1. chalcopyrite silver gallium sulfide (No. 122), -0.8% biaxial strain in the (100) plane: HSE06 hybrid DFT cell volume per atom 22 Å³ per atom [experimental value: unstrained AgGaS2 (I-42d): volume = 21.15 Å³/atom (diffraction)]
2. InV₃ (No. 194): r2SCAN meta-GGA cell volume per atom 15 Å³ per atom
3. Ta₂Li₂Se₃S (No. 156): PET-OMAD-S (machine-learned potential) cell volume per atom 17 Å³ per atom
4. Ba3SrRh2O9 (P-3m1): DFT (PBEsol) cell volume per atom 15 Å³ per atom
5. Zr₂Hf₂CN₃ (No. 156), at 1.5 GPa: r2SCAN meta-GGA cell volume per atom 12 Å³ per atom
6. Mo₅NbTa₄ (No. 123): SevenNet-l3i5 (machine-learned potential) cell volume per atom 17 Å³ per atom
7. Ag₈Si (No. 139): PET-OMAD-S (machine-learned potential) cell volume per atom 16 Å³ per atom
8. Li₂RuO₃ (lithium ruthenate) (No. 15), C2 order with 56% unlike pairs: MACE-MPA-0 (machine-learned potential) cell volume per atom 9 Å³ per atom
9. CdPt₅Si (No. 123): DFT (PBEsol) cell volume per atom 16 Å³ per atom
10. Ag₂RhSrF₈ (No. 119), at 2 GPa: r2SCAN meta-GGA cell volume per atom 13 Å³ per atom
11. Cu₂SiSe₃ (No. 8): optB86b-vdW cell volume per atom 21 Å³ per atom
12. W2Mo2CrN5 (P3m1), at 10 GPa: MACE-MPA-0 (machine-learned potential) cell volume per atom 9 Å³ per atom